{"formula": "ThAsO₄Cl", "sg": "Cmcm, #63", "xc": "r2SCAN", "volume [Å³/atom]": 17.4}
{"formula": "WAlMgKO₆", "sg": "P312, #149", "xc": "r2SCAN+rVV10", "volume [Å³/atom]": 14.1}
{"formula": "MgBa₂O₃", "sg": "Cmc2₁, #36", "xc": "r2SCAN", "volume [Å³/atom]": 18.7}
{"formula": "RhSCl", "sg": "P6₃mc, #186", "xc": "r2SCAN+rVV10", "volume [Å³/atom]": 19.0}
{"formula": "hexagonal GaTe", "sg": "P6₃/mmc, #194", "xc": "r2SCAN+rVV10", "volume [Å³/atom]": 30.4, "observed": "GaTe (C2/m): volume = 29.94 Å³/atom (diffraction)"}
{"formula": "Mn₃Ca₂Sr₂O₉", "sg": "Imm2, #44", "xc": "PBE+U", "volume [Å³/atom]": 12.8}
{"formula": "Al₂ZrSc", "sg": "P4/mmm, #123", "xc": "r2SCAN", "volume [Å³/atom]": 19.2}
{"formula": "aragonite-type AmBO₃", "xc": "r2SCAN+rVV10", "volume [Å³/atom]": 11.5}
{"formula": "tetragonal LaOCl", "sg": "P4/nmm, #129", "xc": "HSE06", "volume [Å³/atom]": 19.6, "observed": "volume = 19.47 Å³/atom (293 K, diffraction)"}
{"formula": "BeHf", "sg": "Pm3̄m, #221", "xc": "r2SCAN", "volume [Å³/atom]": 15.1}
{"formula": "K4PtAu2", "sg": "R-3m", "xc": "HSE06", "volume [Å³/atom]": 36.7}
{"formula": "InTlP₂Se₆", "sg": "P1̄, #2", "xc": "r2SCAN", "volume [Å³/atom]": 28.2, "observed": "volume = 26.06 Å³/atom (175 K, diffraction)"}